| crystal | space group | case | functional | remark | result | expt. |
|---|---|---|---|---|---|---|
| NaCsClI | P4/mmm | - | DFT-PBEsol | - | formation energy -1.58 eV per atom | - |
| sodium bismuth oxide NaBiO2 | P4mm | pressure: 7.5 GPa | PET-MAD-S 1.6+D3(BJ) (machine-learned potential) | - | volume 13.1 Å³ per atom | NaBiO2 (C2/c) at ambient pressure: volume 15.60 Å³/atom (diffraction) |
| CaIn intermetallic | Pm-3m | +2% uniaxial strain parallel to [111] | PW91 | - | volume 29.6 Å³ per atom | - |
| HfTi3Si4 | P21/m | P21/m order with 30% unlike pairs | LAK | - | density of states within about 0.4 eV of the Fermi level 0.337 states/eV per atom | - |
| KLaHf2O6 | P4/mmm | at 1.5 GPa | PBEsol+D3(BJ)-ATM | - | volume 13.4 Å³ per atom | - |
| strontium hafnium tin oxide Sr2HfSnO6 | I4/m | lattice parameters set to Sr2TiSnO6 values | DFT-PBEsol | - | calculated smallest direct gap 4.957 eV | - |
| titanium niobium carbide TiNbC | P3m1 | - | DFT-PBE | - | density of states within about 0.2 eV of the Fermi level 1.017 states/eV per atom; mean Fermi velocity 2.513 10⁵ m/s | - |
| GeSi5 | Imm2 | +2% uniaxial strain parallel to [001] | CHGNet 0.3.0 (machine-learned potential) | - | lowest optical phonon at the zone centre (negative if imaginary) 107.3 cm⁻¹ | - |
| Sc2Ge2O5 | P-3m1 | - | SevenNet-0 (machine-learned potential) | doubtful: it includes the strain energy of another functional's geometry | formation energy -2.11 eV per atom | - |
| ScPbPBr2 | P-6m2 | - | r2SCAN+rVV10 | doubtful | mean electron effective mass 1.73 electron masses | - |
| Li2CuO2 | Immm | - | rSCAN | - | largest spin moment on one atom 0.600 μB | ordered moment 0.92 μB (for Cu, very low temperature) |
| MoW3S2Se6 | - | sheet | LAK | doubtful | electron affinity 3.69 eV | - |